{"formula": "In2IrO6", "sg": "P42/mnm", "xc": "HSE06", "calculated smallest valence-to-conduction band separation at the same k-point [eV]": 1.33}
{"formula": "elpasolite CrCs2F6K", "xc": "HSE06", "calculated smallest valence-to-conduction band separation at the same k-point [eV]": 5.95}
{"formula": "Ca2HN", "sg": "Fd-3m, no. 227", "xc": "HSE06", "calculated smallest valence-to-conduction band separation at the same k-point [eV]": 2.47, "calculated fundamental gap including spin–orbit effects [eV]": 2.44}
{"formula": "BiO4Pb2Rb", "sg": "C2, no. 5", "xc": "r2SCAN", "calculated smallest valence-to-conduction band separation at the same k-point [eV]": 2.40, "calculated fundamental gap including spin–orbit effects [eV]": 2.31}
{"formula": "LiBi(CO3)2", "sg": "R-3", "xc": "HSE06", "calculated smallest valence-to-conduction band separation at the same k-point [eV]": 5.35, "calculated fundamental gap including spin–orbit effects [eV]": 4.29, "calculated SOC-corrected minimum direct gap [eV]": 4.41}
{"formula": "LuNiO3Rb", "sg": "Cmcm, no. 63", "xc": "HSE06", "calculated smallest valence-to-conduction band separation at the same k-point [eV]": 3.53}
{"formula": "C14H8AgN5", "sg": "C2/c", "xc": "HSE06", "calculated smallest valence-to-conduction band separation at the same k-point [eV]": 2.81, "calculated fundamental gap including spin–orbit effects [eV]": 2.71}
{"formula": "Rb2CuCl2F4", "sg": "I4/mmm", "xc": "HSE06", "calculated smallest valence-to-conduction band separation at the same k-point [eV]": 2.65}
{"formula": "InPS4", "sg": "P-1, no. 2", "xc": "HSE06", "calculated smallest valence-to-conduction band separation at the same k-point [eV]": 3.01, "calculated fundamental gap including spin–orbit effects [eV]": 2.84, "observed": "InPS4 (I-4): band gap = 3.44 eV"}
{"formula": "Ba2YFe3O8", "sg": "P4/mmm", "xc": "HSE06", "calculated smallest valence-to-conduction band separation at the same k-point [eV]": 2.76}
{"formula": "LiNiScSn", "sg": "F-43m, no. 216", "xc": "HSE06", "calculated smallest valence-to-conduction band separation at the same k-point [eV]": 1.13, "calculated fundamental gap including spin–orbit effects [eV]": 0.61, "calculated SOC-corrected minimum direct gap [eV]": 1.10}
{"formula": "La2N4SrTi", "sg": "Cmcm, no. 63", "xc": "HSE06", "calculated smallest valence-to-conduction band separation at the same k-point [eV]": 2.12, "calculated fundamental gap including spin–orbit effects [eV]": 1.95}
{"formula": "CsPaCl14", "sg": "P1", "xc": "HSE06", "calculated smallest valence-to-conduction band separation at the same k-point [eV]": 2.64, "calculated fundamental gap including spin–orbit effects [eV]": 2.64, "calculated SOC-corrected minimum direct gap [eV]": 2.64}
{"formula": "Tl3Mg2US6", "sg": "C2/m", "xc": "HSE06", "calculated smallest valence-to-conduction band separation at the same k-point [eV]": 2.37}
{"formula": "CoC6O2N6H8", "sg": "C2/m, no. 12", "xc": "HSE06", "calculated smallest valence-to-conduction band separation at the same k-point [eV]": 4.20}
{"formula": "α-AgO4S", "sg": "C2/c, no. 15", "xc": "HSE06", "calculated smallest valence-to-conduction band separation at the same k-point [eV]": 1.96}